DFT results

Crystal	Space group	Case	Functional	Remark	Volume [Å³ per atom]	experimental value
Mo4HfSiN2	P-6m2	-	r²SCAN	-	13.7	-
magnesium tantalum sulfide MgTa$_2$S$_4$	No. 44	external pressure of 4 GPa	PET-MAD-S 1.6 (machine-learned potential)	-	17.7	-
intermetallic NbAu$_5$	No. 65	-	r²SCAN	-	17.6	-
iron(II) sulfide	No. 187	external pressure of 6 GPa	MS1	not the ground state; doubtful	13.3	FeS (P-62c) at ambient pressure: volume = 15.11 Å³/atom (diffraction)
MgLiCuSnSTe3	P1	-	LDA	-	27.1	-
CdHgSSe	No. 17	-	PET-OMat-S (machine-learned potential)	-	28.4	-
intermetallic Ta$_3$Nb$_7$	No. 12	-	GGA-PBEsol	-	17.6	-
Sr2Ca2MgCdP4	Cm	-1% uniaxial strain along [100]	MACE-MPA-0+D3(BJ) (machine-learned potential)	-	23.6	-
Na2OsRuF12	C2	-	GGA-PBEsol	-	14.6	-
CsCl-type IrAl	-	external pressure of 8 GPa	GGA-PBEsol	-	13.0	-
C$_6$H$_8$N$_8$O$_8$	No. 12	external pressure of 4.5 GPa	PET-OMAD-S+D3(BJ) (machine-learned potential)	-	8.0	C6H8N8O8 (C2/m) at ambient pressure: volume = 9.69 Å³/atom (294 K, diffraction)
Cu2ZnSiS4	Pmn21	+3% uniaxial strain along [010]	r²SCAN	-	18.1	unstrained Cu2ZnSiS4 (Pmn21): volume = 18.26 Å³/atom (296 K, diffraction)